Simulation summary

Crystal & Symmetry & System & Method & Remark & Computed min. direct gap [eV] & experimental value \\
\hline
ZnMgSSe & P3m1 & (11-20) facet, 7.9 Å film & PBEsol & - & 2.621 & - \\
zinc blende TiC & - & (110) facet, 6.7 Å film & r2SCAN & - & 0.753 & - \\
Bi$_2$Te$_3$ & R-3m & two-dimensional structure, 1 layer & PBE+D3(BJ) & - & 1.287 & bulk Bi2Te3 (R-3m): smallest direct gap = 0.18 eV \\
CdI2-type SnSe$_2$ & - & two-dimensional structure, 2 layers & LDA & - & 0.789 & bulk SnSe2 (CdI2 type (C6), P-3m1): smallest direct gap = 1.62 eV (direct transition, optical absorption) \\
BiSbSe2Te & R3m & - & PBE+D3(BJ) & - & 0.339 & BiSbSe2Te (tetradymite solid solution, R-3m): band gap = 0.3 eV (77 K, scanning tunneling spectroscopy) \\
CaC$_2$-II & - & (010) facet, 8.2 Å film & PBE0@PBE & - & 4.270 & - \\
ZnCdSSe & R3m & (11-20) facet, 8.1 Å film & PBE0@PBE & - & 3.471 & Cd0.5Zn0.5S0.5Se0.5 (wurtzite, P63mc): band gap = 2.43 eV (film, 300 K, optical transmission) \\
Hf$_2$PS$_2$Cl & Pm & two-dimensional structure, 1 layer & HSE06@PBE & - & 1.156 & - \\
ZnHgS$_2$ & P3m1 & (11-20) facet, 5.9 Å film & HSEsol & - & 2.783 & - \\
AlSrGeH & P3m1 & - & optB88-vdW & - & 1.365 & - \\
CaH$_4$CdO$_4$ & P2/m & two-dimensional structure, 3 layers & HSE06@PBE & - & 4.413 & - \\
AlGa$_2$N$_3$ & Imm2 & (010) facet, 19.1 Å film & HSE06@PBE & - & 3.335 & AlGa2N3 (alloy, P63mc): band gap = 4.09 eV (film, photoluminescence peak) \\
BAlN$_2$ & - & (11-20) thin film, about 9 Å thick (on the ordered crystal's own axes), with Sc for the outermost Al & optB88-vdW & - & 2.435 & - \\
ZnGeBr$_6$ & R3 & two-dimensional structure, 2 layers & revPBE+D3 & - & 1.386 & - \\
HfZrO4 & P21/m & (010) surface, 5.4 Å film & PBE & - & 3.100 & - \\
Zn$_5$S$_2$Se$_2$Te & R3m & (11-20) facet, 4.0 Å film & PBE & - & 2.660 & - \\
Al$_3$GaN$_4$ & P3m1 & (11-20) facet, 6.3 Å film & PBE0@PBE & - & 4.494 & Al0.75Ga0.25N (alloy, wurtzite, P63mc): band gap = 5.25 eV (film, 300 K, deep-UV photoluminescence) \\
Pb$_6$S$_3$SeTe$_2$ & C2/m & - & HSE06 & - & 1.013 & - \\
BiAgAsI & R3m & (11-20) facet, 10.4 Å film & HSE06+D3(BJ) & doubtful: the cells may differ in a second way, such as a distortion that only some of them made, so their differences needn't come from the stated change & 1.476 & - \\
BAs & P6$_3$/mmc & two-dimensional structure, 2 layers & rVV10 & - & 0.388 & bulk BAs (F-43m): smallest direct gap = 4.12 eV (298 K, ellipsometry) \\
AlGaS$_3$ & C2/m & - & PBEsol & - & 0.846 & - \\
Ba$_2$Te$_3$ & I4$_1$md & - & HSE06 & - & 0.775 & - \\
CsI & - & (001) thin film, about 12 Å thick & rSCAN & - & 4.415 & - \\
MoSSe & Cm & - & r2SCAN+D3(BJ) & - & 1.567 & - \\
Br2 Nb1 S1 Se1 & #2 & two-dimensional crystal, 2 ML & HSE06@PBE & - & 2.200 & - \\
Cd$_4$S$_2$SeTe & Cm & (010) facet, 4.3 Å film & HSE06@PBE & - & 3.066 & - \\
AlGa$_2$In$_2$As$_5$ & Imm2 & (100) facet, 6.2 Å film & PBEsol & doubtful: the gap is so narrow that the bands may be crossed or inverted & 0.594 & - \\
Ga$_2$TeSe & Cm & - & r2SCAN & - & 0.994 & GaTe0.5Se0.5 (alloy, monoclinic, C2/m): band gap = 1.8 eV (nanostructure, photoluminescence) \\
B4 MgSe & - & (11-20) facet, 6.3 Å film & optB88-vdW & - & 2.969 & bulk MgSe (zinc blende, F-43m): band gap = 4.05 eV (300 K) \\
Cd$_2$MgSeTe$_2$ & Cm & (010) facet, 9.0 Å film & HSE06@PBE & - & 2.517 & - \\
SnGeO$_4$ & Cmmm & (100) facet, 6.5 Å film & PBEsol & - & 1.195 & - \\
GaAl$_5$N$_6$ & P31m & (10-10) facet, 4.7 Å film & PBEsol & - & 1.947 & - \\